Simulation summary

| Compound | Symmetry | Case | Theory | Remark | Result | expt. |
|---|---|---|---|---|---|---|
| orthorhombic ordered Ta<sub>0.75</sub>Nb<sub>0.25</sub>C | Cmmm, no. 65 | - | r²SCAN | without LO-TO splitting | highest optical phonon frequency at Γ 671 cm^-1 | - |
| rock-salt ScS | - | +1% biaxial strain in the (111) plane | PET-MAD-S 1.6 (machine-learned potential) | - | volume 17.9 Å^3/atom | unstrained ScS (Fm-3m): volume = 17.23 Å³/atom (diffraction) |
| face-centered cubic Ir | - | +3% biaxial strain in the (001) plane | optB88-vdW | - | in-plane ρλ product 3.628 10⁻¹⁶ Ω m²; ρ<sub>0λ</sub> along c 4.130 10⁻¹⁶ Ω m²; strain energy per atom 41.80 meV per atom; avg. in-plane stress (+ = tension) 14.39 GPa | - |
| fcc Pd | - | - | r²SCAN | doubtful | D(E) averaged from about 0.4 eV below to about 0.4 eV above E<sub>F</sub> 1.549 states/eV per atom | - |
| orthorhombic ordered Ga<sub>0.5</sub>Al<sub>0.5</sub>P<sub>0.5</sub>Sb<sub>0.5</sub> | Pmm2, no. 25 | -1.2% uniaxial strain along [010] | TPSS | - | volume 24.7 Å^3/atom | - |
| cubic BAs | F-43m | +3% biaxial strain in the (001) plane, other dimensions held | SCAN | - | m<sub>e</sub>* 0.30 m₀ | - |
| MgCdS2 | P-4m2 | +2% biaxial strain in the (001) plane | PBEsol | - | calculated VBM–CBM gap 2.03 eV | - |
| rhombohedral Sb | R-3m, no. 166 | at 2 GPa | PBEsol+D3 | - | volume 28.0 Å^3/atom | Sb (R-3m) at ambient pressure: volume = 29.96 Å³/atom (4 K, diffraction) |
| tetragonal ZrAg | P4/nmm, no. 129 | on the lattice of TiAg | r²SCAN | - | electrical resistivity at 300 K 13.7 micro-ohm cm | - |
| cubic ordered Na<sub>0.5</sub>Li<sub>1.5</sub>Te | Pn-3m, no. 224 | - | PBEsol | - | K<sub>0</sub> 25 GPa | - |
| cubic NaZnN | F-43m, no. 216 | - | r²SCAN | - | volume 12.2 Å^3/atom | - |
| zinc-blende ZnSe | - | - | PBEsol | - | volume 22.3 Å^3/atom | volume = 22.55 Å³/atom (diffraction) |